DFT results

ordered AgIn0.5Ga0.5Te2 in I-4, tetragonal, at a pressure of 8 GPa; evGW@r2SCAN; calculated minimum direct band gap 1.646 eV; vs experimental value: AgIn0.5Ga0.5Te2 (alloy, I-42d): band gap 1.14 eV (film, optical absorption)
Al2InP3 in I-4m2, tetragonal; GLLB-SC; calculated minimum direct band gap 2.945 eV
tetrarooseveltite (BiAsO4), -1.5% (110) biaxial strain; r2SCAN0; calculated minimum direct band gap 5.542 eV
wolframite-type TaInO4; HSE06; calculated minimum direct band gap 5.452 eV
ordered K0.5Li0.5BeBi in P-3m1, trigonal; MN12-SX; calculated minimum direct band gap 0.920 eV
ordered YSc0.5In0.5N2 in Cmmm, orthorhombic, -1% uniaxial strain parallel to [010]; RS-DDH; calculated minimum direct band gap 1.588 eV
GaAlTe3 in Cc, monoclinic, -2% (100) biaxial strain; HSE12s; calculated minimum direct band gap 1.412 eV; elastic strain energy 5.134 meV per atom; average in-plane stress (σ_xx + σ_yy)/2 (tensile > 0) -1.356 GPa
ordered MgS0.25Se0.75 in Pm-3m, cubic, at a pressure of 9 GPa; LDA (VWN); calculated minimum direct band gap 1.956 eV
Cd2MgS2Te in P3m1, trigonal, +3% (0001) biaxial strain; PBEsol; calculated minimum direct band gap 0.293 eV
ordered Hg0.25Zn0.75S0.25Te0.75 in R3m, rhombohedral; HSE06; calculated minimum direct band gap 0.580 eV; directionally averaged hole effective mass (harmonic mean) 0.211 m₀
ordered Cd0.4Hg0.4Zn0.2S in R3m, rhombohedral, -1.5% (0001) biaxial strain; DD-RSH-CAM; calculated minimum direct band gap 1.436 eV
SrAsH in R3m; WC; calculated minimum direct band gap 1.528 eV